* trigonal ordered Hf₀.₅Ti₀.₅S₂ (P3m1): r2SCAN+D3(BJ) enthalpy of formation -1.7 eV per atom
* monoclinic Bi₃SbSe₃Te₃ (Cm): MACE-MPA-0 (machine-learned potential) mean atomic volume 33 A^3/atom
* monoclinic NbWMo₂S₈ (Cm), -1.2% uniaxial strain along [010]: GFN1-xTB (tight binding) (remark: doubtful: the average over energy may be far from the value at the Fermi level itself, and can even change the other way) mean density of states in a window of roughly ±0.4 eV centred on EF 0.361 states/eV per atom
* Ba2ZrTiO6 (P4/mmm): DFT (PBEsol) calculated band gap 1.8 eV; vs measured: Ba2ZrTiO6 (alloy, Pm-3m): band gap = 3.3 eV (diffuse reflectance)
* trigonal MoSSe (P3̄m1): HSE06@PBE calculated min. direct gap 2.109 eV
* rock salt AgCl (Fm3̄m), +1.6% biaxial strain in the (111) plane: MACE-MPA-0 (machine-learned potential) E_strain 1.091 meV atom⁻¹, direction-averaged in-plane stress σip (positive for tension) 0.500 GPa
* MgCu2Zn2O5 (R3m): MACE-MPA-0 (machine-learned potential) VRH shear modulus G 29.79 GPa, Young's modulus E in the Hill approximation 82.66 GPa, elastic stiffness constant C11 182.6 GPa, elastic stiffness constant C12 106.7 GPa, elastic stiffness constant C13 82.64 GPa, elastic stiffness constant C33 190.6 GPa
* orthorhombic YScAlN₃ (Imm2): DFT (PBEsol) first-shell Y bond distance (max.) 2.361 Å
* cubic NbCoPb (F4̄3m), +4.5% biaxial strain in the (110) plane, other dimensions held: GW (G0W0@PBE) calculated band gap 0.7 eV
* tetragonal Ag₂HBr (P4/nmm): PBE+D3 frequency of the lowest Γ-point optical mode (negative values denote imaginary frequencies) -457.7 1/cm
* rhombohedral KSbV₂O₈ (R3̄): PBE+U calculated band gap 2.9 eV
* rhombohedral Zr₃Ti₄N₇ (R3m), +3% uniaxial strain along [0001]: MACE-MPA-0 (machine-learned potential) mean atomic volume 11 A^3/atom
* trigonal Zr₃V₂S₂Se₈ (P3m1): PBE+D3(BJ) calculated density 5.519 g/cm³, mean nearest-neighbor separation 2.574 Å, a 3.576 Å, c lattice constant 29.11 Å, avg. NN distance at the Zr site (6 neighbors) 2.637 Å
* cubic Au₂Pb (Fd3̄m): DFT (PBE) mean atomic volume 22 A^3/atom; vs measured: volume = 20.75 Å³/atom (diffraction)
* tetragonal GeZr₃O₈ (P4̄m2): MACE-MPA-0 (machine-learned potential) frequency of the lowest Γ-point optical mode (negative values denote imaginary frequencies) -136.4 1/cm
* cubic Ag₃NO₄ (P4̄3n): DFT (r2SCAN) mean atomic volume 13 A^3/atom
* rhombohedral AlBAs₂ (R3m), +1.2% uniaxial strain along [1-100]: PET-MAD-S 1.6 (machine-learned potential) E_strain 1.194 meV atom⁻¹, σ_uniaxial (tensile > 0) 1.742 GPa
* tetragonal InGa₂AlAs₄ (P4̄m2), -3.6% uniaxial strain along [100]: DFT (PBEsol) (remark: doubtful: the gap is so narrow that the bands may be inverted) average electron effective mass 0.03 m0
* monoclinic YScTa₂O₈ (P2), +0.5% biaxial strain in the (001) plane: DFT (LDA) average electron effective mass 1.77 m0
* orthorhombic Ta₃VS₁₀ (Amm2): PET-OMAD-S (machine-learned potential) frequency of the lowest Γ-point optical mode (negative values denote imaginary frequencies) -53.74 1/cm
* trigonal TaReSe₃Te (P3m1): rev-vdW-DF2 calculated density 9.020 g/cm³, mean nearest-neighbor separation 2.599 Å, a 3.480 Å, c lattice constant 12.84 Å, avg. NN distance at the Re site (6 neighbors) 2.541 Å
* hexagonal InS (P6₃/mmc), on the lattice of InSe: HSE06@PBE calculated min. direct gap 1.104 eV; vs measured: unstrained InS (Pnnm): smallest direct gap = 2.45 eV (single crystal, 290 K, electroreflectance)
* hexagonal La₂VMoN₄ (P6̄m2), +1% biaxial strain in the (0001) plane: DFT (PBE) mean density of states in a window of roughly ±0.2 eV centred on EF 0.425 states/eV per atom, E_strain 1.868 meV atom⁻¹, direction-averaged in-plane stress σip (positive for tension) 2.232 GPa
* tetragonal Ge₂Si (I4/mmm): rVV10 (remark: doubtful) mean density of states in a window of roughly ±0.2 eV centred on EF 0.440 states/eV per atom
* cotunnite-type SrH2 (Pnma): DFT (LDA) calculated band gap 2.8 eV
* tetragonal ordered Sn₀.₅Si₀.₅O₂ (I4̄): DFT (PBEsol) (remark: without LO-TO splitting) highest optical phonon frequency at Γ 932 1/cm
* tetragonal ordered In₀.₅Al₀.₅N (P4/mmm): MACE-MPA-0 (machine-learned potential) (remark: without LO-TO splitting) highest optical phonon frequency at Γ 596 1/cm
* trigonal WSiC₂ (P3m1), +4.5% shear strain between [1-100] and [0001]: DFT (PBE) calculated band gap 0.0 eV
* tetragonal Li₂TaNbO₆ (P4/m): DFT (PBEsol) average electron effective mass 0.44 m0
* FeGa3 (P42/mnm), -1.2% biaxial strain in the (001) plane: DFT (LDA) calculated band gap 0.4 eV
* cubic Zr₃Al (Pm3̄n): rVV10 mean atomic volume 21 A^3/atom; vs measured: Zr3Al (Pm-3m): volume = 21.18 Å³/atom (diffraction)
* Hf2NbN2 (R3m): DFT (PBE) (remark: doubtful: the average over energy may be far from the value at the Fermi level itself, and can even change the other way) mean density of states in a window of roughly ±0.2 eV centred on EF 0.373 states/eV per atom